TASK predicts that a (001)-oriented ScNiP surface (Pnma, No. 62) (t_film = 10.5 Å) has a calculated band gap of 0.00 eV. DFT-PBEsol gives a (100)-oriented CaNi₂O₅ surface (Pmmn, No. 59) (t_film = 5.4 Å) a largest spin moment on one atom of 0.694 μB. DFT-PBEsol gives the point defect Vac_Ta⁰ (16-fold site) in Ta₄Cr₉ (R3̄m, No. 166) (52-site supercell) a density of states within about 0.4 eV of the Fermi level of 0.922 states/eV per atom. DFT-PBEsol predicts that a (101̄0)-oriented Hf₃Ti₃Ge₂Si surface (P6̄2m, No. 189) (t_film = 6.0 Å) has a density of states within about 0.2 eV of the Fermi level of 1.370 states/eV per atom. r2SCAN+D4 predicts that the point defect Vac_Se⁰ (site 3 of 3) in Cd₅HgSSe₅ (R3, No. 146) (24-atom host supercell, chemical potentials taken from the elemental phases) (remark: doubtful: it includes the strain energy of another functional's geometry) has a formation energy of 2.55 eV. DFT-r2SCAN predicts that the point defect Alᵢ⁰ in YNi₂Al₂ (I4/mmm, No. 139) (30-atom host supercell, chemical potentials taken from the elemental phases) has a formation energy of 2.07 eV. DFT-HSE06 predicts that Ca₃Co₄Ga₂ (C2/m, No. 12) has a density of states within about 0.2 eV of the Fermi level of 0.316 states/eV per atom, a spin polarisation near the Fermi level of 28.58 % and a largest spin moment on one atom of 1.875 μB. DFT (LDA) gives a two-dimensional crystal of CaSn₂Br₆ (C2/m, No. 12) (2 layers thick) an electron affinity of 4.22 eV. DFT-PBEsol gives a (112̄0)-oriented FrOsF₆ surface (R3̄, No. 148) (t_film = 4.0 Å) an electron affinity of 5.12 eV. PET-OMAD-S (machine-learned potential) gives CaSc₂In₃ (P4/mmm, No. 123) a shear modulus (Hill average) of 18.99 GPa, a Young's modulus (Hill average) of 51.07 GPa, an elastic constant C11 of 59.10 GPa, an elastic constant C12 of 49.74 GPa, an elastic constant C13 of 53.91 GPa and an elastic constant C33 of 62.56 GPa. r2SCAN+D3(BJ) gives Sb substituting for Mo (site 3 of 3) in TiMo3S5Se3 (Cm) (1 in 6) a substitution energy of 3.92 eV. DFT-HSE06 predicts that the point defect Va_V⁰ (site 1 of 2) in V₂W₃N₅ (Cm, No. 8) (30-site supercell) has a density of states within about 0.4 eV of the Fermi level of 0.259 states/eV per atom. DFT-HSE06 predicts that a (100)-oriented Rh₂In₂Sn surface (P4/mbm, No. 127) (t_film = 10.6 Å) has a calculated band gap of 0.00 eV. DFT-r2SCAN predicts that a vanadium-for-Nb substitution in BaNbO₃ (P6₃/mmc, No. 194) (site fraction 1/8) (remark: doubtful: the moment doesn't fit the electron count, so bands are partly filled on this k-mesh) has a calculated widest gap near the Fermi level of 1.495 eV and a calculated gap between filled and empty levels of 0.000 eV. When TiSe2O6 (P21/c) is measured, the volume is 13.75 Å³/atom (diffraction). DFT-PBEsol gives TiSe₂O₆ (P2₁/c, No. 14) a volume of 14.1 Å³/atom. mBEEF predicts that a (010)-oriented Sr₂CdTeO₆ surface (C2/m, No. 12) (t_film = 5.7 Å) (remark: doubtful: it includes the strain energy of another functional's geometry) has a surface energy of 1.06 J/m2. DFT-HSE06 gives Ta₅Nb₃N₁₂ (Pm, No. 6) (remark: doubtful: it includes the strain energy of another functional's geometry) a formation energy of -1.08 eV/atom. optB88-vdW gives the point defect Au_Pd⁰ in Pd₄AuIn₃ (P4/mmm, No. 123) (32-site supercell) a density of states within about 0.4 eV of the Fermi level of 0.353 states/eV per atom. DFT-PBEsol gives the point defect Vac_Al⁰ in Mg₂Pt₄AlSi₃ (P4̄m2, No. 115) (40-site supercell) a density of states within about 0.4 eV of the Fermi level of 0.397 states/eV per atom. DFT-PBEsol predicts that EuZn₂Ga₂ (P4/nmm, No. 129) (remark: doubtful: the k-mesh, or the interpolation on it, may be too coarse) has a lattice constant a of 4.173 Å and a lattice constant c of 10.66 Å. PET-MAD-S 1.6 (machine-learned potential) predicts that Cd₅SSe₃Te (R3m, No. 160) has an elastic constant C44 of 13.48 GPa, a Poisson's ratio (Hill average) of 0.352, a longitudinal speed of sound in a polycrystal of 3.521 km/s, a transverse speed of sound in a polycrystal of 1.682 km/s and an elastic Debye temperature of 182.7 K. DFT-PBEsol gives the point defect Vac_Cl⁰ in a sheet of Cu₂MoCl₆ (36-atom host supercell, chemical potentials taken from the elemental phases) a formation energy of 2.05 eV. HSE06+D3 predicts that BiSb₃Se₂Te₄ (Pm, No. 6) has a volume of 31.0 Å³/atom. DFT-PBEsol predicts that the point defect Vac_Cd⁰ in Ag₂CdGeS₄ (I4̄2m, No. 121) (32-atom host supercell, chemical potentials taken from the elemental phases) has a formation energy of 2.47 eV. DFT-HSE06 predicts that a (001)-oriented Lu₅Ir₂ surface (C2/c, No. 15) (t_film = 7.0 Å) (remark: doubtful: it includes the strain energy of another functional's geometry) has a surface energy of 1.30 J/m2. HISS predicts that the (100) surface of MoMn2B4 (Immm) (7.5 Å film) has a calculated band gap of 0.00 eV. DFT (LDA) gives the point defect Vac_Sb⁰ (next to 2 Fe and 8 Zr) in Zr₁₀FeSb₅ (C2, No. 5) (32-site supercell) (remark: doubtful) a net spin moment of the cell of 3.183 μB. DFT-PBEsol predicts that Hf2Pt8AlNi5 (P1) (far pair) (remark: doubtful) has a net spin moment of the cell of 1.381 μB. DFT-PBEsol predicts that RhNi₄Cu₄ (I4/mmm, No. 139) has a formation energy of 0.05 eV/atom. DFT-PBEsol predicts that the point defect Nb_Zr (6-fold site) in Zr₃AlN₂ (P6₃/mmc, No. 194) (site fraction 1/24) has a density of states within about 0.4 eV of the Fermi level of 0.449 states/eV per atom. HISS gives the point defect In_Pd in Ti₃PdAl₂ (Cmmm, No. 65) (site fraction 1/6) a density of states within about 0.4 eV of the Fermi level of 0.633 states/eV per atom. HSE06+D3 predicts that YInSe₃ (Cm, No. 8) has a volume of 29.0 Å³/atom.